First-principles data

GGA-PBEsol gives AuAgSn3 [C2, monoclinic] (shear strain of +1.2% between the [001] and [010] directions) a mean nearest-neighbour (NN) spacing of 2.763 angstrom, a minimum distance from Ag to its nearest neighbors of 2.777 angstrom and a maximum first-shell bond length around silver of 3.143 angstrom.

SevenNet-l3i5 (machine-learned potential) gives LaScO3 [P3m1, trigonal] (in the unit cell of LaYO3) (remark: without LO-TO splitting) a highest Γ-point phonon frequency of 587 cm-1.

Experimentally, RuO2 (P42/mnm) has a volume of 10.45 Å³/atom (diffraction). GGA-PBEsol predicts that rutile-type RuO2 has an atomic volume of 10.2 Å^3/atom.

PET-MAD-S 1.6 (machine-learned potential) predicts that Cd2ZnTe3 [Imm2, orthorhombic] (-1% equibiaxial strain in (010)) has an atomic volume of 32.4 Å^3/atom.

GGA-PBE predicts that GeSiO4 [P21] (+0.75% biaxial strain in the (001) plane) has a calculated energy band gap of 3.96 eV.

PET-MAD-S 1.6 (machine-learned potential) predicts that orthorhombic CoSb2 ([010] axis strained uniaxially by +2%) has an atomic volume of 20.4 Å^3/atom.

DFT-LDA gives CdZn5O6 [P3m1, trigonal] (-0.5% equibiaxial strain in (0001)) (remark: doubtful: the gap is so narrow that the bands may be crossed or inverted) a calculated minimum direct energy gap of 0.098 eV.

rev-vdW-DF2 gives AlB2N3 [Cm] a hole eff. mass (directional harmonic avg.) of 1.093 m_e.